{"compound": "wurtzite CdSe", "experiment": "formation enthalpy -32.6 kcal/mol, or -0.707 eV/atom (300 K)", "method": "HSE06+D3", "formation enthalpy [eV atom⁻¹]": -0.69}
{"compound": "L12 FeNi3", "experiment": "saturation moment per atom 1.2 μB (Cu3Au type, ordered, approximate)", "method": "rVV10", "net magnetization [Bohr magnetons per atom]": 1.20}
{"compound": "SeCl4", "space_group": "No. 15", "experiment": "volume 27.18 Å³/atom (diffraction)", "method": "PET-OMat (a learned potential that was trained on PBE), at its own relaxed structure and not DFT's", "average volume per atom [Å^3/atom]": 34.7}
{"compound": "phenakite (Be2SiO4)", "experiment": "C33 391 GPa, C44 91.4 GPa", "method": "HSE06+D3", "c33 [GPa]": 414, "c44 [GPa]": 92.7, "c66 [GPa]": 97.1}
{"compound": "orthorhombic Ba2SiO4", "space_group": "No. 62", "experiment": "formation enthalpy -2297 kJ/mol (298 K, calorimetry)", "method": "LAK", "formation enthalpy [eV atom⁻¹]": -3.25}
{"compound": "cubic BaF2", "space_group": "Fm-3m", "experiment": "C44 25.35 GPa (single crystal, 300 K)", "method": "r²SCAN+rVV10", "c33 [GPa]": 96.7, "c44 [GPa]": 26.7, "c66 [GPa]": 26.7}
{"compound": "EuCdGeS4", "space_group": "Ama2", "method": "optB88-vdW", "formation enthalpy [eV atom⁻¹]": -1.05}
{"compound": "Rb2CO3", "space_group": "No. 14", "experiment": "volume 17.97 Å³/atom (diffraction)", "method": "r2SCAN", "average volume per atom [Å^3/atom]": 18.0}
{"compound": "Ba2BiFeS5", "space_group": "No. 62", "method": "HSEsol", "T_D [K]": 227}
{"compound": "ilmenite CoTiO3", "experiment": "electronic permittivity 4.08 (ilmenite, single crystal, along c, 300 K, far-infrared reflectivity fit)", "method": "B3LYP", "optical dielectric constant": 5.29}
{"compound": "defect chalcopyrite ZnGa2Se4", "space_group": "I-4", "experiment": "a = 5.496, c = 10.99 Å (defect chalcopyrite, 298 K, structure uncertain)", "method": "HSE06", "unit-cell parameter a [Å]": 5.596, "cell parameter along the c axis [Å]": 10.955}
{"compound": "Ba2BiInSe5", "space_group": "No. 36", "method": "HSE06+D3", "formation enthalpy [eV atom⁻¹]": -1.44}
{"compound": "chalcocyanite (CuSO4)", "experiment": "a = 8.409, b = 6.709, c = 4.833 Å (crystal structure refinement, on the paper's own axes)", "method": "MS2", "unit-cell parameter a [Å]": 8.376, "unit-cell parameter b [Å]": 6.679, "cell parameter along the c axis [Å]": 4.894}
{"compound": "Cu3Au-type ScPt3", "experiment": "a = 3.954 Å (diffraction)", "method": "r²SCAN+rVV10", "unit-cell parameter a [Å]": 3.963}
{"compound": "Heusler Pd2HfIn", "method": "PBE", "average volume per atom [Å^3/atom]": 18.0}
{"compound": "AgBiP2S6", "space_group": "P-1", "method": "LDA", "formation enthalpy [eV atom⁻¹]": -0.30}
{"compound": "In2Te3", "space_group": "No. 44", "experiment": "In2Te3 (ZnS type, F-43m): formation enthalpy -199 kJ/mol (298 K)", "method": "rev-vdW-DF2", "formation enthalpy [eV atom⁻¹]": -0.26}
{"compound": "Ti5Ge3", "space_group": "P63/mcm", "method": "OFR2", "net magnetization [Bohr magnetons per atom]": 0.00}
{"compound": "pyrite FeS2", "space_group": "No. 205", "method": "r²SCAN0", "m_spin(Fe) [μ_B]": 0.00}
{"compound": "1T-ZrS2", "space_group": "P-3m1", "experiment": "formation enthalpy -135.3 kcal/mol (298 K)", "method": "optB88-vdW", "formation enthalpy [eV atom⁻¹]": -1.69}
{"compound": "MgTe2O5", "space_group": "Pbcn", "experiment": "static permittivity 10.5 (ceramic, at 5.3 GHz)", "method": "r²SCAN+D3", "static dielectric constant κ": 14.7}
{"compound": "CaI2", "space_group": "P-3m1", "method": "r²SCAN+D4", "theoretical min. direct gap [eV]": 4.73}
{"compound": "CsCl-type YAu", "method": "r²SCAN, corrected for spin-orbit coupling", "formation enthalpy [eV atom⁻¹]": -0.94}
{"compound": "hexagonal ReB2", "space_group": "P63/mmc", "experiment": "bulk modulus 317 GPa (polycrystal, 300 K, resonant ultrasound spectroscopy)", "method": "r²SCAN+D3", "incompressibility [GPa]": 361}
{"compound": "SnF4", "space_group": "I4/mmm", "experiment": "volume 13.01 Å³/atom (diffraction)", "method": "PBE", "average volume per atom [Å^3/atom]": 15.3}
{"compound": "body-centered cubic Ta", "experiment": "bulk modulus 200 GPa (298 K, isothermal)", "method": "revTPSS", "incompressibility [GPa]": 210}
{"compound": "CaWO4", "space_group": "I41/a", "method": "PBE0", "theoretical energy band gap [eV]": 6.60}
{"compound": "cubic Laves phase ScIr2", "experiment": "a = 7.348 Å (C15)", "method": "AM05", "unit-cell parameter a [Å]": 7.311}
{"compound": "Ti4Ni2O", "space_group": "Fd-3m", "method": "LAK", "net magnetization [Bohr magnetons per atom]": 0.45}
{"compound": "rock-salt SmS", "space_group": "No. 225", "system": "4f in valence", "experiment": "a = 5.97 Å (rocksalt, semiconducting phase)", "method": "PBE0", "unit-cell parameter a [Å]": 5.985}
{"compound": "CuCrO2", "space_group": "R-3m", "method": "r²SCAN+rVV10", "remark": "with HSE06's ε∞", "highest vibrational frequency at Γ including longitudinal-transverse optical splitting [cm^-1]": 778}
{"compound": "EuCdGeSe4", "space_group": "Ama2", "method": "rVV10", "remark": "in its own antiferromagnetic order", "net magnetization [Bohr magnetons per atom]": 0.00}